Computed values

alpha-CF4 (C2/c)
functional: DD-PBE0
theoretical band gap E_g: 17.26 eV

monoclinic Sc8Te3Se9 (C2, no. 5), +1.5% equibiaxial strain in (010)
functional: HSE
theoretical band gap E_g: 1.25 eV

La4Ti3O12 (R-3)
functional: PBE0
theoretical band gap E_g: 5.27 eV
experiment: band gap = 3.9 eV (powder, diffuse reflectance)

cubic PdSi (Pm-3m, no. 221), at a pressure of 3 GPa
functional: r²SCAN
theoretical band gap E_g: 0.00 eV
experiment: PdSi (B31, Pnma) at ambient pressure: band gap = 0 eV (a metal, no gap)

trigonal MoW2O6 (P-31m, no. 162)
functional: LAK
theoretical band gap E_g: 0.00 eV

orthorhombic CuMoHf6 (Pmmm, no. 47)
functional: HSE
theoretical band gap E_g: 0.00 eV

tetragonal TlNaCsPO4 (I-4, no. 82)
functional: DSH
theoretical band gap E_g: 6.49 eV

AgFeClBr3 (P1)
functional: BLYP
theoretical band gap E_g: 0.94 eV